Within HSE06, trigonal ordered Cd₀.₅Zn₀.₅Te in #156 (-0.8% biaxial strain in the (0001) plane) is found to have a calculated VBM–CBM gap of 1.47 eV.
Experimentally, GaP (F-43m) has a Poisson's ratio of 0.31 (single crystal), a longitudinal speed of sound of 6.32 km/s (298 K) and a transverse speed of sound of 3.75 km/s. Experimentally, GaP (zincblende, F-43m) has a hardness of 940 kgf/mm². Within LDA, wurtzite GaP in P63mc is found to have an elastic stiffness c33 of 193.4 GPa, an elastic stiffness c44 of 44.26 GPa, a Poisson's ratio (Voigt–Reuss–Hill average) of 0.240, a Vickers hardness (empirical model) of 8.179 GPa, a longitudinal wave velocity of the polycrystalline aggregate of 6.141 km s⁻¹ and a transverse sound velocity vt of the polycrystalline aggregate of 3.590 km s⁻¹.
Within rev-vdW-DF2, orthorhombic TiSiS₂ in #25 is found to have a lattice parameter a of 3.302 angstrom, a unit-cell parameter b of 3.355 angstrom, a c of 6.327 angstrom, a D_calc of 3.318 g/cc and a mean nearest-neighbour distance of 2.470 angstrom.
CoAu2Cu in C2/m (+1% biaxial strain in the (100) plane) was studied in revPBE, where its average DOS within approximately ±0.2 eV of the Fermi level equals 0.923 states/eV per atom, its average band velocity magnitude at EF equals 2.798 10⁵ m/s, its spin polarization near EF equals -70.39 % and its largest single-site spin moment (m_max) equals 1.726 μ_B.
monoclinic Sc₂In₂BN₅ in #8 was studied in GGA-PBEsol, where its average electron effective mass equals 0.25 m_e.
Within GGA-PBE, cubic MgNiCr₄O₈ in #216 (+2.4% biaxial strain in the (111) plane) (remark: doubtful) is found to have an average DOS within approximately ±0.4 eV of the Fermi level of 0.501 states/eV per atom and a spin polarization near EF of 21.86 %.
trigonal ordered Sn₀.₂₅Ge₀.₅₆₂₅Si₀.₁₈₇₅ in #156 was studied in LDA, where its mean atomic volume equals 24.0 Å³/atom.
In the lab, Ir (Fm-3m) shows a C44 of 270 GPa (0 K). iridium was studied in LAK, where its elastic stiffness c44 equals 247.3 GPa.